Task: estimate the HSE06 hybrid DFT result for Hg3MgSTe3 (Amm2).
Answer: cell volume per atom 32 A^3/atom

Task: estimate the r2SCAN meta-GGA result for AlHgAu2Sc4 (C2/m).
Answer: cell parameter a 8.297 Å, b 4.802 Å, c 8.492 Å, mass per unit volume 8.317 g/cc, average nearest-neighbor distance 2.862 Å and average distance d_avg from Au to the 14 nearest atoms 3.168 Å

Task: estimate the BLYP result for the (110) surface of silver aluminum oxide (I-42d) (thickness t = 10.5 Å).
Answer: calculated E_g 1.2 eV
Experiment gives bulk AgAlO2 (Pna21) a band gap of 2.95 eV (powder).

Q: What does HSE06 hybrid DFT give for Hg on the Zn site (HgZn) in ZnAg2SiO4 (Pc) (substitution level 1/4)?
A: The calculated widest gap in the density of states around E_F is 1.891 eV and the calculated highest occupied to lowest unoccupied eigenvalue gap is 1.891 eV.